Ge$_{4}$SSe$_{3}$ in No. 6, at 4 GPa by HSE06 → calculated band-gap energy 0.8 eV [experimental value: GeS0.25Se0.75 (alloy, Pnma): band gap 1.27 eV (nanostructure, diffuse reflectance)]
GeSi4C5 in I-4m2 by PBE0 → calculated band-gap energy 2.9 eV
Si$_{5}$GeN$_{8}$ in No. 6 by HSE06@PBE → calculated band-gap energy 5.6 eV
InGa$_{2}$AlO$_{6}$ in No. 8, +0.75% biaxial strain in the (010) plane by HSE06@PBE → calculated band-gap energy 3.5 eV
BaSnF6 in R-3, +0.75% biaxial strain in the (0001) plane by HSE06@PBE → calculated band-gap energy 7.7 eV
InGaSe2, sheet by rSCAN → calculated band-gap energy 2.1 eV
TiWVC$_{2}$ in No. 160, +3.6% biaxial strain in the (0001) plane, other dimensions held by LDA → calculated band-gap energy 0.0 eV
In$_{6}$AlPAs$_{6}$ in No. 8, +2% biaxial strain in the (010) plane, other dimensions held by PBEsol → calculated band-gap energy 0.0 eV
RbFe$_{2}$Se$_{3}$ in No. 63, on the lattice of CsFe2Se3 by PBE → calculated band-gap energy 0.0 eV
Y$_{2}$CuO$_{4}$ in No. 139, on the lattice of Gd2CuO4 by PBEsol → calculated band-gap energy 0.0 eV
Al4PAs3 in Cm by PBE0@PBE → calculated band-gap energy 3.0 eV
Ca$_{3}$SiS in No. 156, at 2 GPa by r2SCAN → calculated band-gap energy 1.0 eV